Computed values

tetragonal NbTiCa2O6 (P4/mmm); rVV10; calculated VBM–CBM gap: 0.00 eV
rhombohedral Al4AuPd (R-3m), at 7.5 GPa; DFT (LDA); calculated VBM–CBM gap: 0.00 eV
monoclinic Ta3SbO10 (Pm), +0.75% uniaxial strain along [010]; HSE06@PBE; calculated VBM–CBM gap: 2.52 eV
orthorhombic AlGa2As2Sb (Imm2); DFT (PBEsol); calculated VBM–CBM gap: 0.39 eV
tetragonal Zn3SeTe2 (I-4m2), -1.2% uniaxial strain along [001]; mBJ; calculated VBM–CBM gap: 2.38 eV
MgHgZnTe3 (P3m1), -4.5% biaxial strain in the (0001) plane, other dimensions held; PBE0@PBE; calculated VBM–CBM gap: 1.95 eV
GeSb2STe3, two-dimensional structure; DFT (PBE); calculated VBM–CBM gap: 0.40 eV
Mo2S2SeTe (P3m1); DFT (LDA); calculated VBM–CBM gap: 0.38 eV
rhombohedral Nb3Zr2N5 (R-3m), on the lattice of Ru2Nb3N5; DFT (PBEsol); calculated VBM–CBM gap: 0.00 eV
orthorhombic Cd3SeTe2 (C222), -4.5% biaxial strain in the (100) plane, other dimensions held; DFT (r2SCAN); calculated VBM–CBM gap: 0.72 eV
CsRbHfCl6 (F-43m); hybrid DFT (HSE06); calculated VBM–CBM gap: 5.56 eV
TiSn2S2Se4 (P3m1); hybrid DFT (HSE06); calculated VBM–CBM gap: 0.59 eV
hexagonal Ag3Co (P-6m2); RPBE; calculated VBM–CBM gap: 0.00 eV
trigonal Tl2BiAsSnS6 (P3); PBE0@PBE; calculated VBM–CBM gap: 1.95 eV
monoclinic ordered W0.5Mo0.5Ge0.5Si1.5 (Cm), +4.5% uniaxial strain along [100], other dimensions held; DFT (PBEsol); calculated VBM–CBM gap: 0.00 eV
ordered W0.5Mo0.5O3, two-dimensional structure; HSEsol; calculated VBM–CBM gap: 1.10 eV
Zr12MnCoTe4 (P-62m), +3% biaxial strain in the (0001) plane, other dimensions held; DFT (PBE); calculated VBM–CBM gap: 0.00 eV
sillimanite (Al2SiO5) (Pnma), +3% biaxial strain in the (100) plane; HSE06@PBE; calculated VBM–CBM gap: 6.61 eV [measured: unstrained Al2SiO5 (Pnma): band gap = 9.1 eV (single crystal, XPS valence edge plus core-level electron energy loss onset)]
CrZrHfN3 (I4mm), on the lattice of CrTiHfN3; DFT (PBE); calculated VBM–CBM gap: 0.00 eV
TiPtSe4 (P2/m); LAK; calculated VBM–CBM gap: 0.00 eV
tetragonal PdNiCo10Fe2Mn2 (I4/mmm); DFT (PBEsol); calculated VBM–CBM gap: 0.00 eV
monoclinic MnVP2S6 (C2); r2SCANh; calculated VBM–CBM gap: 2.33 eV
AlN; PBE0; calculated VBM–CBM gap: 6.27 eV [measured: band gap = 6.2 eV (2H, direct)]
monoclinic ordered W0.5Mo0.5Se0.25Te1.75 (Pm); rSCAN; calculated VBM–CBM gap: 0.00 eV